Computed values

[PET-OMat-S (machine-learned potential)] CoNiSi2Ta2 (space group R-3m): isotropic shear modulus μ (Hill approximation) = 63.13 GPa, Young's modulus E in the Hill approximation = 168.0 GPa, elastic tensor component C11 = 233.5 GPa, elastic tensor component C12 = 117.8 GPa, elastic tensor component C13 = 133.7 GPa, elastic tensor component C33 = 255.0 GPa
[PBEsol] Sr2CuInO3S (space group P4/nmm): median energy of optical excitations = 6.024 eV, hole effective mass (harmonic mean over directions) = 0.889 m0
[r2SCAN] BaO4 (space group C2/c): average volume per atom = 14.0 Å³/atom
[PBEsol] lithium aluminum selenide (space group I-42d), -1.6% strain applied along the [100] axis: average volume per atom = 23.0 Å³/atom
[HISS] VWS3Se (space group P3m1), at 8 GPa: total magnetic moment per atom = 0.17 Bohr magnetons per atom
[LDA] TlSe-type In0.5Ga0.5Se: computed energy band gap = 0.00 eV
[r2SCAN] AuCo4Cu5Hf6 (space group Amm2), under 8 GPa: maximum distance from Cu to its first-shell neighbors = 3.131 Å, relative volume change = -4.653 %
[r²SCAN+D3(BJ)] ordered GaSe0.625S0.375 (space group P3m1): hole effective mass (harmonic mean over directions) = 0.390 m0
[r2SCAN] CoLi4Y5 (space group P4/mmm): DOS near EF (about ±0.2 eV) = 0.922 states/eV per atom, spin polarization P close to the Fermi level = -1.08 %, largest local spin magnetic moment μ_spin = 1.573 Bohr magnetons
[PET-OMat-S (machine-learned potential)] Ba2CoZnN2 (space group Pmmm): elastic Debye temperature θD = 291.9 K
[r2SCAN] Hf2IrO8Ti (space group C2/m), -3% (001) biaxial strain: average volume per atom = 11.3 Å³/atom
[HSE06] Ag2PtSn4 (space group C2/m) (remark: without LO-TO splitting): ω_max(Γ) = 178 cm^-1
[HSE06] Ca2N2Ni (space group C2/m) (remark: doubtful): computed minimum direct band gap = 0.662 eV
[HSE12] CuDyPb (space group P63mc) (remark: doubtful: the cell isn't fully relaxed): average volume per atom = 22.5 Å³/atom
[GW (G0W0 from LDA)] ordered WSSe0.5Te0.5 (space group P3m1), -3% (0001) biaxial strain: computed energy band gap = 1.32 eV
[OFR2] Au2MnPt9 (space group P4/mmm), -1.5% (100) biaxial strain: total magnetic moment per atom = 0.38 Bohr magnetons per atom
[MACE-MPA-0 (machine-learned potential)] Ga2In2N7Sc3 (space group I4mm): average volume per atom = 11.6 Å³/atom
[r²SCAN+D3(BJ)] PtSe2 (space group R-3m): average volume per atom = 22.5 Å³/atom; vs measured: PtSe2 (P-3m1): volume = 20.18 Å³/atom (diffraction)
[r2SCAN] ordered Ba0.5Ca0.5TiO3 (space group Amm2): average volume per atom = 12.2 Å³/atom
[WC] Al6N5Sb (space group R3) (remark: doubtful: it includes the strain energy of another functional's geometry): formation energy from the elements = -0.89 eV per atom
[SCAN] copper niobium sulfide (space group I-42m) (remark: doubtful: it includes the strain energy of another functional's geometry): formation energy from the elements = -0.67 eV per atom
[HSE06] ordered Rb0.5K0.5CO (space group Cmcm), +3% strain applied along the [010] axis (remark: doubtful): hole effective mass (harmonic mean over directions) = 2.800 m0
[PBEsol] ordered Cs0.5Rb0.5LiCdTe2 (space group C222): hole effective mass (harmonic mean over directions) = 0.395 m0, isotropic shear modulus μ (Hill approximation) = 11.67 GPa, Young's modulus E in the Hill approximation = 29.40 GPa, ν_VRH = 0.260, polycrystalline longitudinal sound velocity = 2.674 km s⁻¹
[PBEsol] ordered Mg0.5Zn1.5La (space group P4/mmm), +4.5% shear, axes [110] and [001]: DOS near EF (about ±0.2 eV) = 0.783 states/eV per atom, strain energy = 4.472 meV per atom, shear component of the stress tensor = 1.434 GPa